C<sub>32</sub>H<sub>34</sub>BO<sub>4</sub>N (space group P1, no. 1) by r2SCAN+D4 => volume 9.0 Å³ per atom
Hf4CN (space group R-3m) by r²SCAN => volume 15.9 Å³ per atom
BiIF2 (space group P3m1) by r2SCAN+rVV10 => volume 23.1 Å³ per atom
MnHAsO<sub>3</sub> (space group P-31m, no. 162) by r2SCAN+U+rVV10 => volume 14.5 Å³ per atom
Cs<sub>3</sub>Hf<sub>12</sub>N<sub>16</sub> (space group P-6, no. 174) by r2SCAN+rVV10 => volume 14.7 Å³ per atom
NaLi<sub>2</sub>Sc<sub>5</sub>W<sub>10</sub>Mo<sub>2</sub> (space group P4mm, no. 99) by r²SCAN => volume 19.3 Å³ per atom
Mn<sub>4</sub>Co<sub>4</sub>Rh<sub>4</sub>SnSb<sub>3</sub> (space group P-43m, no. 215) by r²SCAN => volume 14.6 Å³ per atom
Lu<sub>2</sub>NiSn<sub>6</sub> (space group Cmmm, no. 65) by r²SCAN => volume 23.3 Å³ per atom [measured: volume = 23.24 Å³/atom (diffraction)]
Er<sub>2</sub>ZnSi<sub>3</sub> (space group Fmmm, no. 69) by r²SCAN => volume 18.3 Å³ per atom
strontium metaborate (space group Pbcn, no. 60) by GGA-PBEsol => volume 12.2 Å³ per atom [measured: volume = 12.26 Å³/atom (293 K, diffraction)]
LuNi3 (space group Pm-3m) by r²SCAN => volume 13.3 Å³ per atom
CsLa2SbS2 (space group P-3m1) by r2SCAN+rVV10 => volume 33.4 Å³ per atom
molybdenum monocarbide (space group Immm, no. 71) by GGA-PBEsol => volume 10.2 Å³ per atom
Al<sub>2</sub>SbAs (space group Pmm2, no. 25), no spin by r2SCAN+rVV10 => volume 25.8 Å³ per atom
MoIn31Sn15SbTe16 (space group P1) by r2SCAN+rVV10 => volume 35.7 Å³ per atom
La<sub>2</sub>Au<sub>2</sub>Al (space group Immm, no. 71) by r²SCAN => volume 25.2 Å³ per atom
TbMoSi (space group Pmmn, no. 59) by r²SCAN => volume 19.5 Å³ per atom
TeS (space group P3221) by r2SCAN+rVV10 => volume 28.6 Å³ per atom
Hf<sub>2</sub>ZrSi<sub>2</sub>Se (space group Pmmn, no. 59) by LDA => volume 17.2 Å³ per atom
KThIr<sub>3</sub>Si<sub>2</sub>B (space group P4/nmm, no. 129) by r2SCAN+rVV10 => volume 20.8 Å³ per atom
HeY8N8 (space group F-43m), no spin by r²SCAN => volume 14.1 Å³ per atom
Sc<sub>3</sub>IrO<sub>6</sub> (space group R-3, no. 148) by r²SCAN => volume 11.7 Å³ per atom
FeNi<sub>15</sub>Cu<sub>4</sub> (space group P4/n, no. 85) by r²SCAN => volume 10.8 Å³ per atom
Hg4GeS6 (space group Cc) by r2SCAN+rVV10 => volume 23.6 Å³ per atom
CuMgTeSe3O10 (space group P-1) by r2SCAN+U+rVV10 => volume 13.6 Å³ per atom
NiP<sub>4</sub> (space group P2<sub>1</sub>/c, no. 14) by r²SCAN => volume 15.1 Å³ per atom
LiZr3Pt2N (space group Fd-3m) by r²SCAN => volume 15.7 Å³ per atom
Pd5Sn8 (space group Pm-3m) by r²SCAN => volume 21.5 Å³ per atom
Zr<sub>2</sub>W<sub>3</sub>Os (space group R-3m, no. 166) by r²SCAN => volume 18.1 Å³ per atom
Cd<sub>2</sub>AlAsCl<sub>4</sub> (space group I4<sub>1</sub>/a, no. 88) by r2SCAN+rVV10 => volume 26.4 Å³ per atom
YCu<sub>3</sub>I<sub>6</sub> (space group Pmn2<sub>1</sub>, no. 31) by r2SCAN+rVV10 => volume 32.3 Å³ per atom
Co<sub>4</sub>Ge (space group R-3m, no. 166) by r²SCAN => volume 11.3 Å³ per atom